SnSiO4 (space group C2) by DFT (PBEsol) (remark: doubtful) → harmonic mean of the directional hole effective masses 1.912 m0
Al2GaLuO6 (space group R3) by DFT (PBE) → bulk elastic modulus 182 GPa
ZrHf4CN4 (space group R3m) by DFT-LDA (remark: doubtful: it includes the strain energy of another functional's geometry) → enthalpy of formation -2.0 eV/atom
Al4Ni3Pt (space group R3) by DFT (PBEsol) → near-Fermi-level density of states (DOS, window half-width ≈ 0.2 eV) 0.255 states/eV per atom
AlIrCoTi (space group Pmmm) by revPBE → enthalpy of formation -0.7 eV/atom
InAuP2 (space group P-4m2) by DFT (PBE) → density ρ 6.727 g/cm^3, nearest-neighbor distance averaged over all atoms 2.470 Å, cell length a 4.493 Å, length of lattice vector c 4.571 Å, ⟨d⟩ from the Au site to its 4 NNs 2.408 Å
Zn3CdSeTe3 (space group Pmm2) by r2SCAN meta-GGA (remark: doubtful: it includes the strain energy of another functional's geometry) → enthalpy of formation -0.6 eV/atom
CrSbS3, two-dimensional crystal, biaxial strain ε_∥ = +1.2% by WC → near-Fermi-level density of states (DOS, window half-width ≈ 0.2 eV) 0.491 states/eV per atom, electron spin polarization in an energy window around E_F 98.54 %, largest single-site spin moment (m_max) 3.160 μB, strain energy 1.747 meV/atom, avg. in-plane σ_2D (tension > 0) 0.752 N/m
anatase TiO2 (space group I41/amd), +1.2% uniaxial strain along [001] by Buckingham (force field) → strain energy 0.835 meV/atom, applied uniaxial stress (σ > 0 for tension) 1.957 GPa
cubic perovskite AlYO3 (space group Pm-3m), pressurized to 2.5 GPa by DFT (PBEsol) → V/N 10 Å³/atom [experiment: AlYO3 (P63/mmc) at ambient pressure: volume 12.34 Å³/atom (diffraction)]
h-Al2Ti, uniaxial [010] strain of +2% by WC → near-Fermi-level density of states (DOS, window half-width ≈ 0.2 eV) 0.450 states/eV per atom
Cd2SnSe2Te (space group Immm) by DFT (PBEsol) → near-Fermi-level density of states (DOS, window half-width ≈ 0.2 eV) 0.207 states/eV per atom